Computed values

## Y3ScO6 in Cmc21
r2SCAN results
low-frequency dielectric constant: 15.9

## AlTe in P63/mmc
r²SCAN and r²SCAN+rVV10 results
low-frequency dielectric constant: 8.5

## Y3O4Cl in Cmcm
r2SCAN results
low-frequency dielectric constant: 17.1

## Zr2Ni2AlSb in I-42d
r2SCAN results
low-frequency dielectric constant: 26.0

## high-pressure cubic palladium(II) fluoride
r²SCAN and HSE06 results
low-frequency dielectric constant: 6.4

## cubic iron disulphide
r2SCAN results
low-frequency dielectric constant: 18.4
measured: static permittivity 24.11

## LaMnTeO6 in C2/c
r²SCAN+U and HSE06 results
low-frequency dielectric constant: 15.7

## Ca2ScMoO6 in P21/c
r²SCAN+U and HSE06 results
low-frequency dielectric constant: 30.1